MgMo₂Si₂(1 0 0) (P4/mbm) (d_slab = 9.9 Å) was studied in HSE06, where its workfunction equals 4.2 eV.
Within LDA, the (110) surface of IrCoGa2 (P4/mmm) (8.3 Å film) is found to have a density of states within about 0.2 eV of the Fermi energy of 0.679 states/eV per atom and a highest spin magnetic moment among all atomic sites of 0.001 μB.
Within PBEsol, a neutral P vacancy (site 2 of 6) in In3GaAl2P6 (Cm) (36-atom cell, from the pure elements) is found to have an energy of formation of 3.0 eV.
As substituting for Sb in Sb2Se2Te (R-3m) (1 in 14) was studied in rVV10, where its substitutional energy equals 0.4 eV.
A Ti-on-Pt substitution (TiPt) in L12 Fe₃Pt (Pm3̄m) (on 1 of 8 sublattice sites) was studied in PBEsol (remark: doubtful), where its density of states within about 0.4 eV of the Fermi energy equals 1.264 states/eV per atom, its spin polarization ratio near the Fermi energy equals -24.96 %, its total spin magnetic moment of the cell equals 60.77 μB and its highest spin magnetic moment among all atomic sites equals 2.524 μB.
Within WC, ZrCoGe(1 0 0) (P4/nmm) (d_slab = 7.6 Å) (remark: doubtful: it includes the strain energy of another functional's geometry) is found to have a specific surface energy of 2.3 J m⁻².
Within MACE-MPA-0+D3(BJ) (machine-learned potential), Sr2PdO4 (Pbam) is found to have a Voigt–Reuss–Hill shear modulus of 43.69 GPa, an aggregate Young's modulus Y (VRH) of 113.7 GPa, a ν_VRH of 0.301, a polycrystalline P-wave velocity of 5.139 km/s, a transverse acoustic velocity v_T in polycrystalline form of 2.743 km/s and a Debye temperature derived from elastic moduli of 377.4 K.
An In-on-Sn substitution (InSn) (4-fold site) in Sr₂Ag₄GaSn₃ (C222) (on 1 of 9 sublattice sites) was studied in r2SCAN (remark: doubtful: it includes the strain energy of another functional's geometry), where its substitutional energy equals 0.0 eV.
Within r2SCAN, a Hf-on-Mo substitution (HfMo) (site 1 of 2) in molybdenum mononitride (P6₃/mmc) (on 1 of 36 sublattice sites) is found to have a lattice parameter along the a axis of 2.850 Å, a cell parameter along the c axis of 11.41 Å, a mean dopant–neighbour distance over the 6 closest atoms of 2.236 Å and a change in average atomic volume of 0.456 %.
Bi₃TeSe₃(0 1 0) (P2₁/m) (d_slab = 8.1 Å) was studied in r2SCAN, where its specific surface energy equals 0.2 J m⁻².
Within HSE06, TaCoCuAl (F4̄3m) is found to have a theoretical largest energy gap near the Fermi level of 0.459 eV and a theoretical energy gap between occupied and unoccupied states of 0.459 eV.
Within r2SCAN+D3(BJ), magnesium telluride (R3̄m) is found to have an average volume per atom of 33 A^3/atom. Experiment gives MgTe (P63mc) a volume of 32.42 Å³/atom (diffraction).
Pd substituting for Pt (site 1 of 2) in NbPt3 (I4/mmm) (16.7% Pd) was studied in PBEsol, where its density of states within about 0.4 eV of the Fermi energy equals 0.526 states/eV per atom.
P substituting for Se in TaMo3S7Se (P3m1) (1 in 4) was studied in rVV10, where its density of states within about 0.4 eV of the Fermi energy equals 0.309 states/eV per atom.
Pd7CuAs2 (I4/mmm) was studied in PET-OMAD-S (machine-learned potential), where its lowest Γ-point phonon frequency excluding acoustic modes (imaginary reported as negative) equals 73.56 cm-1.
Within HISS, SrCuCo₂F₈(0 1 0) (Cmmm) (d_slab = 3.6 Å) is found to have a highest spin magnetic moment among all atomic sites of 2.739 μB.